Calculated properties

At the r2SCAN meta-GGA level, Mg5S3Se2 (space group Cm, monoclinic) (+2.4% biaxial strain in (001), no Poisson relaxation) shows a min. optical phonon freq. at Γ (imag. as negative) of 75.39 1/cm, a mean high-frequency relative permittivity of 3.959 and a static refractive index n(0) averaged over directions of 1.990. At the rMGGAC level, GaAl2Te3 (space group C2/m, monoclinic) shows an electron effective mass of 0.43 m_e. According to DD-PBE0, ZnB2SiO6 (space group R-3) has a calculated energy band gap of 8.64 eV. At the HSE06 hybrid DFT level, KAuO2 (space group C2/m) shows a unit-cell parameter a of 7.675 angstrom, a length of lattice vector c of 6.842 angstrom, a density of 6.530 g/cm3, a nearest-neighbor distance averaged over all atoms of 2.190 angstrom and a lattice parameter β (conventional cell) of 121.7 degrees. Experiment gives KAuO2 (Pmmm) a density of 7.06 g/cm³ (X-ray powder diffraction). At the DFT (PBEsol) level, SrMgAu2Sn2 (space group P-3m1) (on the lattice of SrMgAu2Ga2) shows a min. optical phonon freq. at Γ (imag. as negative) of 55.57 1/cm. According to optPBE-vdW, β-HgS (space group F-43m) (+3% biaxial strain in the (001) plane) has an atomic volume of 27.7 Å^3/atom. Experiment gives unstrained HgS (F-43m) a volume of 25.05 Å³/atom (diffraction). At the PET-OMat-S (machine-learned potential) level, Rb4Au2HCl (space group P2/m, monoclinic) shows an E_f of -0.68 eV/atom. At the PET-MAD-S 1.6 (machine-learned potential) level, AlGa3TiO8 (space group Cm, monoclinic) shows an atomic volume of 10.9 Å^3/atom.